First-principles data

With r2SCAN, we obtain for Pd4PtSnP (Pmm2) a formation energy of -0.54 eV/atom.

With r²SCAN+rVV10, we obtain for In₂LiNbO₆ (R3, No. 146) a formation energy of -2.30 eV/atom.

With PBE, we obtain for PtIn2 (Fm-3m) a formation energy of -0.47 eV/atom.

Calculations on CaWO4 (I41/a) with r2SCAN yield a formation energy of -2.88 eV/atom. Measurements on it find a formation enthalpy of -1624.2 kJ/mol (scheelite, 298 K).

Calculations on ILuO (P4/nmm, No. 129) with HSE06+D3 yield a formation energy of -2.87 eV/atom.

With r2SCAN, we obtain for Al₆O₁₁Sr₂ (Pnnm, No. 58) a formation energy of -3.33 eV/atom.

Calculations on C49 HfSi₂ with PBE yield a formation energy of -0.56 eV/atom.

Calculations on β-Li₃N (no spin) with r²SCAN+rVV10 yield a formation energy of -0.46 eV/atom. In experiments on Li3N (P6/mmm), the formation enthalpy is -164.6 kJ/mol (298 K).

With HSE06, we obtain for CuP₃ (I4̄2d, No. 122) a formation energy of -0.09 eV/atom.

With r2SCAN, we obtain for HfNa₂O₃ (C2/c, No. 15) a formation energy of -2.85 eV/atom.

Calculations on Al₃Tb (R3̄m, No. 166) with r2SCAN yield a formation energy of -0.47 eV/atom.

With r2SCAN, we obtain for Ba₂CuHgO₅ (P4/mmm, No. 123) a formation energy of -1.53 eV/atom.

Calculations on BaAg2S2 (I41/amd) with r2SCAN yield a formation energy of -1.07 eV/atom.

With r2SCAN, we obtain for CuS₂Zn (P4̄m2, No. 115) a formation energy of -0.61 eV/atom.

With r²SCAN+rVV10, we obtain for WTc6Pt (Fm-3m) a formation energy of 0.01 eV/atom.

With r2SCAN, we obtain for TaFeP (Pnma) a formation energy of -0.73 eV/atom.

Calculations on CuS₂Tm (P2/m, No. 10) with r2SCAN yield a formation energy of -1.61 eV/atom.

With r2SCAN, we obtain for LaNi₃Y (Aem2, No. 39) a formation energy of -0.30 eV/atom.

With r2SCAN, we obtain for Cs₃F₄H₂I (Amm2, No. 38) a formation energy of -2.27 eV/atom.

Calculations on GeNiSr (Pnma, No. 62) with r2SCAN yield a formation energy of -0.55 eV/atom.

With r2SCAN, we obtain for delafossite CuTaN2 (R-3m) a formation energy of -0.70 eV/atom.

With r2SCAN, we obtain for La2Cu3As3 (P6322) a formation energy of -0.78 eV/atom.

With r²SCAN+rVV10, we obtain for CaTh4Co4 (Pmmn) a formation energy of -0.13 eV/atom.

Calculations on T-O₄TaY with r2SCAN yield a formation energy of -3.55 eV/atom. When O4TaY (M' monoclinic, P2/c) is measured, the formation enthalpy is -2067 kJ/mol (powder, 298 K, oxide melt solution calorimetry with literature oxide enthalpies).

Calculations on CuPtRh₂ (R3m, No. 160) with r2SCAN yield a formation energy of -0.02 eV/atom.

With r²SCAN+rVV10, we obtain for Na₂O₆SnTe (P6₃22, No. 182) a formation energy of -1.69 eV/atom.

With r2SCAN, we obtain for hexagonal La2O3 (P-3m1) a formation energy of -3.70 eV/atom. Experiment gives it a formation enthalpy of -1790 kJ/mol (A-type hexagonal, 298 K).

With r2SCAN, we obtain for Ag₃Te₂ (P4/nmm, No. 129) a formation energy of -0.04 eV/atom.

With r2SCAN, we obtain for MgTa2O6 (P42/mnm) a formation energy of -3.13 eV/atom.

Calculations on Ag₃S₄V (I4̄2m, No. 121) with r2SCAN yield a formation energy of -0.49 eV/atom.

Calculations on LaRhSb (Pnma, No. 62) with r²SCAN+rVV10 yield a formation energy of -1.10 eV/atom.

Calculations on tetragonal AsGe with r2SCAN yield a formation energy of 0.09 eV/atom.